1. rhombohedral Sn₃PtS₇Se (R3m): r²SCANh theoretical max. energy gap near EF 1.509 eV, theoretical energy of the lowest unoccupied state relative to the highest occupied state 1.509 eV
2. rhombohedral ScZnGaO₄ (R3m), neutral Ga monovacancy, 28-atom simulation cell: DFT-LDA theoretical max. energy gap near EF 2.825 eV, theoretical energy of the lowest unoccupied state relative to the highest occupied state 0.000 eV
3. monoclinic Al₄BAs₅ (Cm): HSE theoretical max. energy gap near EF 1.120 eV, theoretical energy of the lowest unoccupied state relative to the highest occupied state 1.120 eV
4. orthorhombic barium zinc oxysulfide (Cmcm): r²SCAN theoretical max. energy gap near EF 2.695 eV, theoretical energy of the lowest unoccupied state relative to the highest occupied state 2.695 eV; vs measured: band gap 3.9 eV (powder, diffuse reflectance)
5. trigonal MgZn₂Te₃ (P3m1): PBE+D4 theoretical max. energy gap near EF 1.357 eV, theoretical energy of the lowest unoccupied state relative to the highest occupied state 1.357 eV
6. trigonal Hf₂Zr₂SnS₁₀ (P-3m1), neutral Sn antisite on the Zr site, 45-atom simulation cell: HSE06@PBE (remark: doubtful) theoretical max. energy gap near EF 1.219 eV
7. 2H-tungsten diselenide: PBE+D3(BJ) theoretical max. energy gap near EF 0.864 eV, theoretical energy of the lowest unoccupied state relative to the highest occupied state 0.864 eV; vs measured: band gap 1.2 eV (2H)
8. cubic Rb₄MoS₄ (P-43m), neutral Rb monovacancy, 36-atom simulation cell: HSE (remark: doubtful) theoretical max. energy gap near EF 1.034 eV, theoretical energy of the lowest unoccupied state relative to the highest occupied state 0.511 eV, total magnetic moment per cell 5 μB, maximum atom-resolved spin moment 1.144 μB